Simulation summary

Nb2WMoS8 (No. 25), P(S) center (next to 1 Nb and 2 W), substitution level 1/16
functional: LDA
electronic density of states near the Fermi level (within about 0.4 eV): 0.481 states/eV per atom

Al4P3As(11-20) surface (No. 160), 9.8 Å thick
functional: LDA
calculated minimum direct energy gap: 1.085 eV

In4As3Sb (No. 8), H(i)[0] center, calculated in a cell of 32 atoms
functional: r2SCAN
maximum atomic displacement in the host lattice: 0.605 angstrom

YTaGa6 (I4mm)
functional: PBE
elastic stiffness coefficient c33: 122.4 GPa
elastic stiffness coefficient c44: 57.65 GPa
Hill-averaged Poisson ratio: 0.236
polycrystalline longitudinal sound velocity: 4.407 km/s
polycrystalline transverse sound velocity: 2.590 km/s
θD from elastic constants: 326.5 K

IrPdGe (No. 129), Bi(Ge) center, substitution level 1/8
functional: PBEsol
substitutional energy: 1.1 eV

AuPdSn2 (P-3m1), (11-20) surface, 4.2 Å film
functional: PBE
average nearest-neighbor distance: 2.719 angstrom
extent of the slab's atomic coordinates along the surface normal: 2.936 angstrom
shortest interatomic contact: 2.693 angstrom

cadmium dichloride (CdCl2) (No. 166), two-dimensional crystal, 2-layer slab
functional: r2SCAN+D3(BJ)
VBM depth below vacuum: 8.4 eV

ZrSe3 (P21/m), sheet, 1 layer
functional: rev-vdW-DF2
calculated band-gap energy: 0.2 eV
lab value: bulk ZrSe3 (P21/m): band gap = 1.1 eV (single crystal, 295 K, optical absorption)

Sr2Pb2BiAs2Cl3 (Cm)
functional: PBE
calculated density: 5.650 g/cc
average nearest-neighbor distance: 2.902 angstrom
a: 16.59 angstrom
b: 4.519 angstrom
lattice constant c: 8.776 angstrom
conventional unit-cell parameter β: 109.5 degrees

fcc La (Fm-3m)
functional: PBEsol
a: 5.127 angstrom
calculated density: 6.846 g/cc
average nearest-neighbor distance: 3.625 angstrom
average distance between La and its 12 nearest neighbours: 3.625 angstrom
lab value: a = 5.3 Å (fcc), density = 6.17 g/cm³ (β, 293 K)

NbWTa2S6Se2 (Pm)
functional: PET-MAD-S 1.6 (machine-learned potential)
remark: doubtful: it includes the strain energy of another functional's geometry
formation energy from the elements: -1.1 eV per atom

SnGe15 (No. 156), V(Ge)[0] center (site 6 of 15), calculated in a cell of 48 atoms
functional: r2SCAN
remark: doubtful: the moment doesn't fit the electron count, so bands are partly filled on this k-mesh
total spin magnetic moment of the cell: 0.587 μB
maximum local spin moment: 0.101 μB

δ-tungsten mononitride
functional: WC
electronic density of states near the Fermi level (within about 0.2 eV): 0.528 states/eV per atom
average Fermi velocity: 6.938 10⁵ m/s

RuRhAl2(110) surface (No. 123), 4.2 Å thick
functional: PBEsol
average nearest-neighbor distance: 2.545 angstrom
extent of the slab's atomic coordinates along the surface normal: 2.112 angstrom
shortest interatomic contact: 2.544 angstrom

niobium(II) sulfide (NbS) (No. 187), (11-20) surface plane, 6.5 Å thick
functional: PBEsol
electronic density of states near the Fermi level (within about 0.2 eV): 0.656 states/eV per atom

GeSi3 (No. 51), P(Si) center (site 3 of 3), substitution level 1/24
functional: LDA
remark: doubtful
substitutional energy: 0.1 eV

Ti3VO8 (No. 8)
functional: r2SCAN
a: 12.21 angstrom
b: 3.741 angstrom
lattice constant c: 6.513 angstrom
calculated density: 3.766 g/cc
average nearest-neighbor distance: 1.838 angstrom
conventional unit-cell parameter β: 107.0 degrees

SnSi3Ge4 (No. 25), Al(Si) center (site 2 of 2), substitution level 1/12
functional: PBEsol
a: 4.020 angstrom
b: 8.044 angstrom
lattice constant c: 5.721 angstrom
⟨dNN⟩ (dopant site, 4-fold coordination): 2.457 angstrom
relative variation of the volume per atom: 0.622 %

ZrTiO4 (Pmc21), neutral Ti vacancy, 24-atom cell
functional: optB86b-vdW
total spin magnetic moment of the cell: 2 μB
maximum local spin moment: 0.819 μB

Al3InPAs2Sb (No. 38), In(Al)[0] center (next to 2 As, 2 P and 2 Sb), relative to the pure elements, supercell of 32 atoms
functional: LDA
remark: doubtful: it includes the strain energy of another functional's geometry
E_f: 0.7 eV

R8 Ge (R-3), (11-20) surface, 12.3 Å film, hydrogen-capped
functional: PBE
electron affinity: 3.9 eV

HfOs2 Laves phase, Ti(Hf) center, substitution level 1/12
functional: MACE-MPA-0 (machine-learned potential)
substitutional energy: 0.5 eV

MgCd4ZnSe6 (No. 6), Sb(Se) center (site 2 of 6), substitution level 1/12
functional: PBEsol+D3(BJ)
remark: doubtful: it includes the strain energy of another functional's geometry
substitutional energy: 2.3 eV

RbKBa6 (No. 187), V(Ba)[0] center (site 2 of 2), relative to the pure elements, supercell of 24 atoms
functional: r2SCAN
E_f: 0.8 eV